According to PET-OMAD-S (machine-learned potential), AlCuS2 [C2] has a VRH shear modulus G of 12.02 GPa, a Young's modulus (Voigt–Reuss–Hill average) of 31.92 GPa, a Poisson's ratio (Hill) of 0.328, an isotropic aggregate VP of 3.858 km s⁻¹, a vt (polycrystal) of 1.951 km s⁻¹ and a ΘD (elastic) of 238.6 K.
At the r2SCAN level, RhNb [P4/mmm] (+2.4% shear, axes [100] and [001]) (remark: without LO-TO splitting) shows a highest optical phonon frequency at Γ of 220 cm-1.
According to rev-vdW-DF2, TiPt3S3Se5 [Pm] has an enthalpy of formation of -0.61 eV atom⁻¹.
According to HSE06+D3(BJ), Zn6Te5S [Cm] ((001)-plane biaxial strain: +2%, cell clamped out of plane) has a theoretical bandgap of 1.26 eV.
According to vdW-DF-cx, orthorhombic ZnSiN2 (+3.6% shear, axes [001] and [100]) has an E_strain of 3.764 meV per atom and a τ_shear of 3.194 GPa.
According to r2SCAN, InAl5Ga2N8 [Pm] has a mean nearest-neighbour (NN) distance of aluminum for a coordination number of 4 of 1.901 Å and a mean nearest-neighbour (NN) distance of indium for a coordination number of 4 of 2.121 Å.
At the HSE06 level, Al2GaB2N5 [Imm2] shows a theoretical bandgap of 3.82 eV.
At the PBEsol level, B4N3P [Cm] shows a me* of 0.34 m_e.
According to GLLB-SC, ZrKCs2OH5 [I4mm] (-1% [100] uniaxial strain) has a theoretical bandgap of 4.62 eV.
According to AM05, AgY2Mg [Fm-3m] has an enthalpy of formation of -0.16 eV atom⁻¹.
At the PBEsol+D3 level, PNO2F6 [Cmmm] (under an applied pressure of 1 GPa) (remark: doubtful: it relaxed to a cell whose proportions differ from the given one's by over 8%) shows a theoretical minimum vertical band gap of 2.741 eV.
At the PET-MAD-S 1.6 (machine-learned potential) level, GaCuMgSe3 [Cm] (remark: without LO-TO splitting) shows a highest optical phonon frequency at Γ of 300 cm-1.
According to rev-vdW-DF2, CaLi2Br4 [C2/m] has a me* of 0.35 m_e.
At the WC level, PbBaTe2 [R-3m] (remark: doubtful: it includes the strain energy of another functional's geometry) shows an enthalpy of formation of -1.03 eV atom⁻¹.
According to r2SCAN, Ni2LaMgAs2 [P-3m1] has an enthalpy of formation of -0.86 eV atom⁻¹.
At the PBEsol level, NbTaC [Fmmm] shows an enthalpy of formation of -0.21 eV atom⁻¹.
At the LDA level, Au2RhTa [P4/mmm] shows a theoretical bandgap of 0.00 eV.
According to r2SCAN, Ta2ZrNbSi2 [Fmm2] (fixed HfZrTa2Si2 cell) has an average distance from each atom to its closest neighbor of 2.658 Å and an average distance from the Nb site to its 15 nearest neighbors of 3.091 Å.
At the HSE06 level, Zn3HgSe4 [R3m] shows a theoretical minimum vertical band gap of 1.162 eV.
At the HISS level, Rb2NaNbSe4 [I-42m] shows a theoretical minimum vertical band gap of 2.845 eV and a mh* (harmonic average over directions) of 1.014 m_e.
At the HSE06+D3(BJ) level, beta-oxalic acid (C2H2O4) (under an applied pressure of 1 GPa) shows an average volume per atom of 9.1 Å^3/atom. Measurements on C2H2O4 (P21/c) at ambient pressure find a volume of 9.70 Å³/atom (228 K, diffraction).
At the HSEsol level, PtVHf2 [Fm-3m] shows a net magnetic moment μ of 0.36 μ_B/atom.
At the HSE03 level, Rb3YI6 [R-3] shows a K0 of 9 GPa.
According to PBEsol, Cu4SnIn [F-43m] (fixed InNbCu4 cell) has a lowest zone-center optical phonon frequency (negative if imaginary) of 60.74 cm-1.